DFT results

DFT-r2SCAN predicts that KPbO4B in P21/m has an electronic dielectric permittivity ε_el (r2SCAN meta-GGA) of 3.48. DFT-r2SCAN predicts that PdNi2Cl6 in P-3m1 has a mass density of 3.73 g/cm3, an energy above the convex hull of competing phases of 35 meV atom⁻¹ and an atomization energy per atom of 3.26 eV atom⁻¹. r2SCAN+U predicts that CsMoF6 in P-1 has a mass density of 3.98 g/cm3 and an energy above the convex hull of competing phases of -40 meV atom⁻¹. r2SCAN+rVV10 gives PaAsTe in I4/mmm a volume per atom of 25.1 Å^3/atom. DFT-HSE06 predicts that Bi2CdBaNa2 in Pmc21 has a calculated band gap of 0.00 eV. DFT-PBE predicts that Li2ZnB2 in P-6m2 has a mass density of 2.79 g/cm3, an energy above the convex hull of competing phases of 89 meV atom⁻¹, an atomization energy per atom of 3.49 eV atom⁻¹ and a density of states at the Fermi energy of 0.22 per eV per atom. DFT-r2SCAN gives Ca2Ni3Be in R-3m a volume per atom of 14.9 Å^3/atom. r2SCAN+rVV10 predicts that tetragonal barium titanate has a ΔE_f of -3.49 eV atom⁻¹. Experiment gives BaTiO3 (P4mm) a formation enthalpy of -1659.8 kJ/mol, or -3.4405 eV/atom (298 K). r2SCAN+rVV10 predicts that Cr2Lu3Cs5S10 in R-3m has a volume per atom of 25.4 Å^3/atom. DFT-r2SCAN predicts that NaScSe2 in R-3m has a ΔE_f of -1.85 eV atom⁻¹. DFT-HSE06 gives cubic PbHfO3 in Pm-3m a calculated band gap of 3.50 eV. When PbHfO3 (perovskite, Pbam) is measured, the band gap is 3.4 eV (optical measurement). r2SCAN+rVV10 predicts that ordered K0.4Na2.6Bi in I4/mmm has a mass density of 4.19 g/cm3, an energy above the convex hull of competing phases of 7 meV atom⁻¹ and an atomization energy per atom of 1.97 eV atom⁻¹. DFT-HSE06 gives TiFe2Ni3O8 in R-3m an E_g^HSE06 of 2.70 eV. r2SCAN+rVV10 predicts that CoCuYBaO5 in P4/mmm has a magnetic moment of 0.04 μ_B/atom. DFT-PBE gives Zn3Sm in Pnma a mass density of 7.48 g/cm3, an energy above the convex hull of competing phases of -4 meV atom⁻¹ and a density of states at the Fermi energy of 0.54 per eV per atom. DFT-r2SCAN gives MgBe5P4 in P2/m a ΔE_f of -0.44 eV atom⁻¹. DFT-r2SCAN predicts that EuB2O4 in Fdd2 has a K_0 of 76 GPa. DFT-r2SCAN predicts that Mg3Ti6C2N7 in I41/a has a modulus of rigidity (G) of 183 GPa and an elastic modulus of 433 GPa. DFT-r2SCAN gives Na4BeN2 in R-3m a ΔE_f of -0.25 eV atom⁻¹. DFT-r2SCAN gives ZrMgLiF6 in P312 a volume per atom of 11.5 Å^3/atom. DFT-r2SCAN predicts that PdLa in Pnma has a mass density of 7.98 g/cm3, an energy above the convex hull of competing phases of -55 meV atom⁻¹, an atomization energy per atom of 4.86 eV atom⁻¹ and a density of states at the Fermi energy of 0.64 per eV per atom. r2SCAN+D3 predicts that CdBiS2Cl in Pnma has a mass density of 5.93 g/cm3 and an energy above the convex hull of competing phases of -30 meV atom⁻¹. r2SCAN+rVV10 gives CoPaGeH2 in P-6m2 a magnetic moment of 0.00 μ_B/atom. DFT-r2SCAN gives Cu3TlSe2 in P-3m1 a ΔE_f of -0.20 eV atom⁻¹.